Calculated properties

Task: estimate the WC result for Pt2Si (space group Pnma).
Answer: electronic density of states near the Fermi level (within about 0.4 eV) 0.149 states/eV per atom

Q: What does DFT (PBEsol) give for a S atom occupying a C lattice site (next to 5 Ta and 1 Ti) in monoclinic Ta₃TiC₄ (tantalum titanium carbide) (space group C2/m, #12) (25% S)?
A: The electronic density of states near the Fermi level (within about 0.4 eV) is 0.404 states/eV per atom.

Task: estimate the EAM (force field) result for orthorhombic intermetallic FeWCoNi (space group Cmme, #67) (remark: doubtful: it relaxed to a cell whose proportions differ from the given one's by over 8%).
Answer: B_0 186 GPa

Task: estimate the DFT (r2SCAN) result for a (0001)-oriented omega-phase Ti surface (9.3 Å film).
Answer: work function Φ 3.36 eV
When Ti (P63/mmc) is measured, the work function is 4.45 eV ((0001) face).

Task: estimate the DFT (PBE) result for a Sb atom occupying a Si lattice site (site 2 of 3) in monoclinic Pt₄GeSi₃ (space group Pm, #6) (1 in 12).
Answer: electronic density of states near the Fermi level (within about 0.4 eV) 0.268 states/eV per atom

Task: estimate the DFT (PBEsol) result for rhombohedral YInO₃ (yttrium indium oxide) (space group R32, #155).
Answer: elastic stiffness coefficient c44 60.32 GPa, ν (Hill average) 0.331, isotropic aggregate V_P 6.201 km/s, aggregate shear-wave velocity V_S 3.117 km/s and θ_D from elastic constants 435.9 K

Task: estimate the DFT (PBE) result for Zn substituting for Al (site 2 of 4) in InAl4As4Sb (space group Imm2) (1 in 12) (remark: doubtful: it includes the strain energy of another functional's geometry).
Answer: substitution energy E_sub 0.80 eV

Q: What does DFT (r2SCAN) give for a (001)-oriented tetragonal BaO₂ surface (6.8 Å film)?
A: The ionisation energy is 4.64 eV.